Calculated properties

- BiGaSr4 (C2/c), Ge substitutional on Bi, substituted fraction x = 1/4: r²SCAN density of electronic states g(E) within roughly 0.4 eV on either side of the Fermi level 0.648 states/eV per atom
- ordered CdS0.5Se0.5 (Cm), neutral Cd-site vacancy (site 3 of 4), 32-atom cell, chemical potentials of the pure elements: MACE-MPA-0 (machine-learned potential) energy of formation 2.53 eV
- Ti5TaCo6 (Cmmm), (010) surface, 6.3 Å film: r²SCAN (remark: doubtful) calculated E_g 0.00 eV
- D019 Ti3Sn (P63/mmc): r²SCAN a 5.893 Å, unit-cell parameter c 4.750 Å [experiment: a = 5.916, c = 4.764 Å (hexagonal D0_19, literature value)]
- ramsdellite-type titanium(IV) oxide, W substitutional on Ti, substituted fraction x = 1/8: PBEsol (remark: doubtful: the moment doesn't fit the electron count, so bands are partly filled on this k-mesh) net spin magnetisation per cell 1.589 μB, maximum atom-resolved spin moment 0.351 μB
- PtCo2Si2 (P4/mbm), (100) facet, film thickness 9.9 Å: PBEsol+SOC magnetic moment per atom 0.14 μ_B/atom
- BiZr6Sb (Pm-3), Ag substitutional on Bi, substituted fraction x = 1/4: HISS density of electronic states g(E) within roughly 0.4 eV on either side of the Fermi level 0.939 states/eV per atom
- ZnPt3V2 (P4/mmm), (110) facet, film thickness 7.7 Å: BLYP (remark: doubtful: it includes the strain energy of another functional's geometry) surface formation energy 1.73 J/m²
- AuRb4I2Cl (P2/m): revM11 calculated largest eigenvalue gap in the neighborhood of the Fermi level 7.658 eV, calculated E_LUMO − E_HOMO 7.658 eV
- Ag2BaF8 (I422), Zn substitutional on Ag, substituted fraction x = 1/6: HSE06 calculated largest eigenvalue gap in the neighborhood of the Fermi level 2.099 eV, calculated E_LUMO − E_HOMO 2.099 eV, net spin magnetisation per cell 1 μB, maximum atom-resolved spin moment 0.301 μB
- Au2Ba3Ge4, (001)-oriented film, film thickness ~9 Å, plane indexed on the ordered lattice, Ca replacing the outermost Ba atoms: HSE06 density of electronic states g(E) within roughly 0.2 eV on either side of the Fermi level 0.530 states/eV per atom
- Bi2SrO4 (R-3m), 2D sheet, 2 ML: HSE06+D3 ionization energy 4.97 eV
- A15 molybdenum, (001) facet, film thickness 3.1 Å: LDA density of electronic states g(E) within roughly 0.2 eV on either side of the Fermi level 1.203 states/eV per atom
- Cs3PS3 (R3m), neutral Cs interstitial, 56-atom cell: r2SCAN+D4 net spin magnetisation per cell 1 μB, maximum atom-resolved spin moment 0.228 μB
- GaIn5Sb6 (C2): HSE06 calculated E_g 0.30 eV
- In5Ge, (010)-oriented film, t ≈ 8 Å, outermost In atoms replaced with Sn: HSE06 (remark: doubtful) density of electronic states g(E) within roughly 0.2 eV on either side of the Fermi level 0.380 states/eV per atom
- CoHfSi (Pnma): vdW-DF-C09 density of electronic states g(E) within roughly 0.4 eV on either side of the Fermi level 0.683 states/eV per atom
- GaPtV (I4mm), (110) facet, film thickness 5.9 Å: HSE06 calculated E_g 0.00 eV
- Ni2Co5, (001)-oriented film, parent-cubic {210} orientation, with a thickness of about 11 Å: PBEsol a 3.486 Å, cell parameter along the b axis 7.715 Å, average distance from each atom to its closest neighbor 2.367 Å, thickness d from the bottommost to the topmost atom 9.739 Å
- MoW2Ta2Si10 (Fmm2): HISS density of electronic states g(E) within roughly 0.4 eV on either side of the Fermi level 0.166 states/eV per atom
- InLaO (P4/nmm), (100) facet, film thickness 4.0 Å: r2SCAN+D4 (remark: doubtful) density of electronic states g(E) within roughly 0.2 eV on either side of the Fermi level 0.526 states/eV per atom
- Al6N2P3As (Cm), neutral P antisite on the N site (site 2 of 2), 36-atom cell, chemical potentials of the pure elements: r²SCAN energy of formation 1.20 eV
- Lu2Te3 (Fddd): HSE06 a 8.612 Å, cell parameter along the b axis 12.13 Å, unit-cell parameter c 25.70 Å, density ρ 7.251 g/cm^3, average distance from each atom to its closest neighbor 3.019 Å, closest atom–atom distance 3.016 Å [experiment: density = 7.8 g/cm³ (orthorhombic, 298 K)]
- TcSrO3 (C2/m), (100) facet, film thickness 12.2 Å: BLYP ionization energy 3.26 eV
- AlPt2Pd (P4/mmm): r²SCAN S-wave velocity of the polycrystalline material 2.336 km s⁻¹, elastic Debye temperature θ_D 319.1 K
- ordered BiSbS0.5Te2.5, neutral Bi-site vacancy (next to 2 S and 4 Te) in a sheet, supercell of 20 atoms: PBEsol (remark: doubtful: the cell, or its vacuum, may be too small for this result) work function Φ 5.08 eV
- Ni3C (R-3c), Ir substituting for Ni, 1 in 24: r²SCAN density of electronic states g(E) within roughly 0.4 eV on either side of the Fermi level 0.591 states/eV per atom
- Sn2Pd3Sc2 (R3m), (11-20) facet, film thickness 4.5 Å: HSE06 density of electronic states g(E) within roughly 0.2 eV on either side of the Fermi level 0.367 states/eV per atom
- La4SiAs2Se (P2/m), P substitutional on Si, with 12.5% phosphorus: r²SCAN (remark: doubtful: the average over energy may be far from the value at the Fermi level itself, and can even change the other way) density of electronic states g(E) within roughly 0.4 eV on either side of the Fermi level 0.225 states/eV per atom
- Ir2Mg2Si (P4/mbm), neutral Mg-site vacancy, 40-atom cell, chemical potentials of the pure elements: revTPSS (remark: doubtful: it includes the strain energy of another functional's geometry) energy of formation 1.89 eV
- Zn2Ca2S3O (Pmm2): optB88-vdW+U hole effective mass (harmonic mean over directions) 0.531 m_0
- TaHfSi, (001)-oriented film, film thickness ~7 Å, plane indexed on the ordered lattice, Nb replacing the outermost Hf atoms: PBEsol+DMFT max. long-lived d moment (PM state) 0.151 μB, largest instantaneous d-electron local moment 1.763 μB, mass enhancement factor 1.113